Task: estimate the DFT (PBEsol) result for rhombohedral barium titanium oxide (uniaxial strain ∥ [0001]: -3%).
Answer: volume 12.5 Å³/atom
Experimentally, unstrained BaTiO3 (R3m) has a volume of 12.84 Å³/atom (diffraction).

Task: estimate the DFT (PBE) result for ScNbO4 (space group P-4m2) (at 20 GPa).
Answer: volume 9.8 Å³/atom

Task: estimate the DFT (LDA) result for rhombohedral Sn3Si5 (space group R3m, #160).
Answer: volume 24.6 Å³/atom

Q: What does DFT (PBEsol) give for cubic Zn2Ge (space group Fm-3m, #225)?
A: The volume is 17.5 Å³/atom.

Q: What does PBE+D3(BJ) give for rhombohedral BiSb3Se2Te4 (space group R3m, #160)?
A: The volume is 30.1 Å³/atom.

Q: What does DFT (PBEsol) give for TiAlO3 (space group R32)?
A: The volume is 9.4 Å³/atom.

Q: What does r2SCAN+D3(BJ) give for Nb2WMoSe8 (space group Pmm2)?
A: The volume is 21.2 Å³/atom.

Q: What does GFN1-xTB (tight binding) give for orthorhombic SnGe (space group Pmma, #51)?
A: The volume is 28.3 Å³/atom.

Task: estimate the SevenNet-l3i5 (machine-learned potential) result for Pt10In2CTe (space group Pmmm).
Answer: volume 16.8 Å³/atom

Q: What does MS2 give for ThCo2H2 (space group P6/mmm)?
A: The volume is 10.8 Å³/atom.

Task: estimate the MACE-MPA-0 (machine-learned potential) result for BaMnPAs (space group I4/mmm) (at 2 GPa).
Answer: volume 21.3 Å³/atom

Q: What does rev-vdW-DF2 give for orthorhombic Hf2S3Se (space group Imm2, #44)?
A: The volume is 22.7 Å³/atom.